Simulation summary

We ran DFT (PBEsol) on IrPt₈ in I4/mmm and found that its volumetric mass density is 21.66 g/cc, its mean NN distance is 2.747 Å, its cell length a is 8.298 Å, its cell parameter along the c axis is 3.903 Å and its average Pt-site bond length (12 nearest neighbors) is 2.766 Å.
When Pd₅AuBi₄ in Immm is calculated with PET-OMAD-S (machine-learned potential), the atomic volume is 20.7 Å^3/atom.
When MgPb₃S₄ in C2/m (under biaxial strain of -1% in the (001) plane) is calculated with AK13 (remark: doubtful), the effective mass of electrons is 0.38 m_0.
We ran HSE06+D3 on C₈H₈O₂S₂ in P1̄ and found that its cell length a is 4.004 Å, its lattice parameter b is 5.650 Å, its cell parameter along the c axis is 9.524 Å, its volumetric mass density is 1.569 g/cc and its mean NN distance is 1.204 Å. When it is measured, a = 4.032, b = 5.717, c = 9.626 Å (single crystal, 293 K, single-crystal X-ray diffraction, on the paper's own axes).
We ran DFT (r2SCAN) on TlCuO2 in P63/mmc (-1.5% biaxial strain in the (0001) plane) and found that its atomic volume is 15.0 Å^3/atom.
We ran HSE06+D3(BJ) on C₈H₂₁NO₄Se in P1̄ (constrained to the C₈H₂₁NO₄S lattice) and found that its calculated E_g^dir is 6.017 eV.
When PtCuO₂ in P2/m is calculated with r2SCANh, the calculated E_g is 0.75 eV.
We ran MACE-MPA-0 (machine-learned potential) on Cu₂Se₃ in Immm (remark: without LO-TO splitting) and found that its highest phonon wavenumber at q = 0 (without LO–TO splitting) is 206 cm⁻¹.
We ran vdW-DF-cx on PdNi2InSb in P3m1 and found that its atomic volume is 16.4 Å^3/atom.
When Mn₂Rh₃Ge in P3̄m1 is calculated with DFT (r2SCAN), the N(E) within ~0.2 eV of E_F is 0.256 states/eV per atom, the spin polarisation near the Fermi level is 49.49 %, the shear modulus (VRH average) is 96.46 GPa, the Young's modulus (Voigt–Reuss–Hill average) is 248.5 GPa, the c11 is 332.5 GPa and the c12 is 136.5 GPa.
When eta-AuSn4 in Ccce (+6.75% shear strain between [100] and [010]) is calculated with DFT (r2SCAN), the mean NN distance is 2.873 Å, the minimum first-shell distance around Au is 2.870 Å and the maximum first-shell bond length around gold is 2.932 Å.
When ZrNbSe₄ in P2/m (uniaxially strained by -1.5% along [001]) is calculated with r2SCAN+rVV10, the N(E) within ~0.2 eV of E_F is 0.416 states/eV per atom, the E_strain is 2.130 meV atom⁻¹ and the uniaxial stress (+ tensile, − compressive) is -1.847 GPa.